DFT results

Within PBEsol+D3(BJ), Zn5MgGe3O12 (P1) is found to have a mean electron effective mass of 0.30 electron masses.
L12 GaFe3 (Pm-3m) was studied in WC, where its density of states within about 0.4 eV of the Fermi level equals 0.699 states/eV per atom, its spin polarisation near the Fermi level equals -8.90 % and its largest spin moment on one atom equals 2.242 μB. When GaFe3 (Fm-3m) is measured, the ordered moment is 1.5 μB (for Fe, 298 K, site A).
A sheet of ZnSnSSe (P3m1) (1 monolayer) was studied in DFT-LDA, where its hole mass (harmonic mean over directions) equals 1.879 m_e.
Te on the Br site in NbOCl2Br (C2) (sublattice concentration 1/6) was studied in r2SCAN+D3(BJ), where its net spin moment of the cell equals 1 μB and its largest spin moment on one atom equals 0.547 μB.
The (10-11) surface of Co2Cu2Al (R-3m) (4.4 Å film) was studied in HSEsol, where its density of states within about 0.2 eV of the Fermi level equals 0.314 states/eV per atom, its spin polarisation near the Fermi level equals -18.51 % and its largest spin moment on one atom equals 1.997 μB.
P on the Sb site (next to 4 Ga) in Ga4InAs2Sb3 (Cm) (sublattice concentration 1/9) was studied in r²SCAN, where its lattice constant a equals 7.327 Å, its lattice constant b equals 21.20 Å, its lattice constant c equals 4.220 Å, its mean distance from the doped site to its 4 nearest neighbours equals 2.424 Å and its change in volume per atom equals -2.329 %.
A neutral vacant Zn site in ZnHf4N2 (P21/m) (28-atom host supercell) was studied in HSE, where its density of states within about 0.4 eV of the Fermi level equals 0.244 states/eV per atom.
The neutral He interstitial in aluminum monoxycarbide (Al2CO) (I-42d) (32-atom host supercell) was studied in r²SCAN, where its largest shift of a host atom equals 0.080 Å.
Within TASK, Pb2SeTe (I41/amd) is found to have a calculated band gap of 1.37 eV. In experiments on PbSe0.5Te0.5 (alloy, Fm-3m), the band gap is 0.3 eV (300 K, optical gap).
Within GGA-PBEsol, a (110) film of Rh8W (film thickness ~11 Å, {100}-oriented with respect to the parent cubic axes, Pd in place of the outermost Rh) is found to have a work function of 4.84 eV.
A neutral vacant W site in tungsten tetrachloride (WCl4) (C2/m) (40-atom host supercell) was studied in HSE, where its net spin moment of the cell equals 0.000 μB and its largest spin moment on one atom equals 0.323 μB.
Within r²SCAN, NbSrO3 (R-3c) is found to have a formation energy of -3.09 eV per atom.
Within HSE12s, the rock-salt gallium(II) telluride (110) surface (Fm-3m) (10.2 Å thick layer) is found to have a work function of 4.67 eV.
A neutral vacant O site (site 8 of 8) in Zn7MgO8 (Cm) (32 atoms per supercell, pure elements as reference) was studied in HSE (remark: doubtful: it includes the strain energy of another functional's geometry), where its formation energy equals 4.07 eV.
Ga on the Mn site in MnY2Se4 (I41/amd) (sublattice concentration 1/4) was studied in mBEEF (remark: doubtful: the moment doesn't fit the electron count, so bands are partly filled on this k-mesh), where its net spin moment of the cell equals 14.89 μB and its largest spin moment on one atom equals 4.469 μB.
the CoMnGe (10-10) surface (P63/mmc) (7.0 Å thick layer) was studied in GGA-PBEsol, where its mean distance to the nearest neighbour equals 2.374 Å, its distance between the film's outermost nuclei equals 5.811 Å and its shortest distance between two atoms equals 2.274 Å.
Within HSE03, Rb5H3Cl2 (C2/m) is found to have a calculated band gap of 3.87 eV.
Al4InAs2Sb3 (Cm) was studied in HSE, where its calculated band gap equals 0.33 eV.
Within PET-MAD-S 1.6 (machine-learned potential), Cs2SiF2Br2Cl2 (Fmmm) is found to have a formation energy of -2.24 eV per atom.
Cd4SeSTe2 (I-4) was studied in DFT-LDA (remark: doubtful: it includes the strain energy of another functional's geometry), where its formation energy equals -0.45 eV per atom.
Within HSE12s, Ag2Cu5 (I4/mmm) is found to have a density of states within about 0.2 eV of the Fermi level of 0.233 states/eV per atom.
Within MS-B86bl, the AgPdSrAs2 (100) surface (P4/nmm) (4.4 Å thick layer) is found to have a density of states within about 0.2 eV of the Fermi level of 0.433 states/eV per atom.
Within MACE-MPA-0 (machine-learned potential), CrFe4Rh (F-43m) is found to have a volume of 12.1 Å³ per atom.
Within r2SCAN+SOC, Nb substituting for Hf (14-fold site) in Hf5Fe2Au (I4/mcm) (1 in 20) (remark: doubtful: it includes the strain energy of another functional's geometry) is found to have a substitution energy of 0.60 eV.
A neutral vacant Au site in Al6Au2Pd (C2/m) (45 atoms per supercell, pure elements as reference) was studied in rSCAN (remark: doubtful: it includes the strain energy of another functional's geometry), where its formation energy equals 2.78 eV.
Within DFT-LDA, the (11-20) surface of Hf2AsP (P63/mmc) (9.2 Å film) is found to have a work function of 4.25 eV.
Within PET-OMat-S (machine-learned potential), a neutral vacant N site (site 1 of 3) in AlGaBN3 (Cmc21) (24 atoms per supercell, pure elements as reference) is found to have a formation energy of 3.83 eV.
Within r²SCAN, the (001) surface of MnFe3Ni2 (C2/m) (5.2 Å film) is found to have a work function of 4.53 eV.
Within GGA-PBEsol, Ta4CN (C2/m) is found to have a density of states within about 0.2 eV of the Fermi level of 0.377 states/eV per atom, a shear modulus (Hill average) of 145.4 GPa, a Young's modulus (Hill average) of 372.2 GPa, a Poisson's ratio (Hill average) of 0.280, a longitudinal speed of sound in a polycrystal of 5.539 km/s and a transverse speed of sound in a polycrystal of 3.064 km/s.
Within r²SCAN, CuBi3O6 (P2/m) is found to have a volume of 14.6 Å³ per atom.
A neutral Mn vacancy in MnCo2Si (P4/mmm) (32-atom cell) was studied in GGA-PBEsol, where its density of states within about 0.4 eV of the Fermi level equals 0.510 states/eV per atom, its net spin moment of the cell equals 33.05 μB and its largest spin moment on one atom equals 2.830 μB.
Within DFT-LDA, Sc on the W site (site 1 of 3) in MoW3S5Te3 (P3m1) (sublattice concentration 1/9) (remark: doubtful: it includes the strain energy of another functional's geometry) is found to have a substitution energy of -0.70 eV.